Computed values

[r2SCAN0] wurtzite cadmium selenide, (10-10) plane strained biaxially by +0.5%: theoretical electronic band gap = 2.45 eV [expt.: unstrained CdSe (hexagonal, P63mc): band gap = 1.74 eV]
[r2SCAN meta-GGA] N3TaV2 in P31m: mass per unit volume = 7.907 g/cm³, average nearest-neighbor distance ⟨d_NN⟩ = 1.888 Å, a-axis lattice constant = 5.287 Å, c lattice constant = 5.636 Å, average V-site bond length (4 nearest neighbors) = 1.928 Å
[DFT (PBEsol)] WCu4Al3 in P4/mmm: lowest ω_opt(Γ) (< 0 if imaginary) = 78.17 cm⁻¹, ρ_ab (phonon-limited, 300 K) = 15.11 uOhm cm, phonon-limited electrical resistivity ρ_c at 300 K = 22.59 uOhm cm, electron-phonon coupling constant λ = 0.404, electron mean free path at 300 K = 12.82 nm
[WC] Rb2NaLiBr4 in P4mm: volume = 33.6 Å^3/atom
[HSE06 hybrid DFT] AsBr6MgRb in P312: ΔE_f = -1.22 eV/atom
[r2SCAN+rVV10] Bi2SSeTe in P2/m: electron band mass = 0.13 m_e
[MACE-MPA-0 (machine-learned potential)] Y2Ag2Se3S in Cm, at 4 GPa: volume = 23.9 Å^3/atom
[r2SCAN+D3(BJ)-ATM] Cd2S4Th in Cmmm: electron band mass = 0.23 m_e
[DFT (PBEsol)] Ga2PdPtTi2 in P-6m2, at p = 4 GPa (remark: without LO-TO splitting): highest Γ-point phonon frequency = 309 cm⁻¹
[rVV10] Al2Ca2Se5 in P-3m1: ΔE_f = -1.34 eV/atom
[TASK] Ga2SSe2 in Imm2: electron band mass = 0.26 m_e
[DFT (PBEsol)] Ag2Br4InNa in P2/m (remark: without LO-TO splitting): highest Γ-point phonon frequency = 130 cm⁻¹
[HSE06 hybrid DFT] Ag2Ge2Sr in I4/mmm, constrained to the SrNi2Ge2 lattice: N(E) within ~0.2 eV of E_F = 0.231 states/eV per atom
[r2SCAN meta-GGA] D022 Ni3V, (001) plane strained biaxially by +0.75%: a-axis lattice constant = 3.516 Å, c lattice constant = 7.073 Å, mass per unit volume = 8.623 g/cm³, average nearest-neighbor distance ⟨d_NN⟩ = 2.486 Å, distance from nickel to the closest atom in its first coordination shell = 2.486 Å, longest Ni bond length in the first coordination shell = 2.493 Å [expt.: unstrained Ni3V (D022, I4/mmm): a = 3.542, c = 7.173 Å]
[evGW0@r2SCAN] Al2SeSn in I-42d: theoretical electronic band gap = 1.68 eV
[rSCAN] Sr2Al3Ge in R-3m, on the lattice of Sr2Al3Sn: N(E) within ~0.2 eV of E_F = 0.423 states/eV per atom
[CHGNet 0.3.0 (machine-learned potential)] CdPb4STe4 in R-3m, at p = 2 GPa: lowest ω_opt(Γ) (< 0 if imaginary) = 18.44 cm⁻¹
[HSE06 hybrid DFT] SrPdGa in P-6m2 (remark: doubtful): average band velocity magnitude at E_F = 5.837 10⁵ m/s
[DFT (PBEsol)] InSSb in P2_1/m: B_0 = 30 GPa
[r2SCAN+D3(BJ)-ATM] Al2Ba2O5 in C2/m: theoretical electronic band gap = 4.20 eV
[WC] Nb3W5 in C2: N(E) within ~0.2 eV of E_F = 0.472 states/eV per atom
[BEEF-vdW] AlCdZr2 in P4/mmm: Debye temperature Θ_D from the average sound velocity = 320.4 K
[MACE-MPA-0 (machine-learned potential)] LaTaTe4 in Cmc2_1: lowest ω_opt(Γ) (< 0 if imaginary) = 14.21 cm⁻¹
[TM] Cr3Si-type Mo3Pt: volume = 15.4 Å^3/atom [expt.: volume = 15.50 Å³/atom (diffraction)]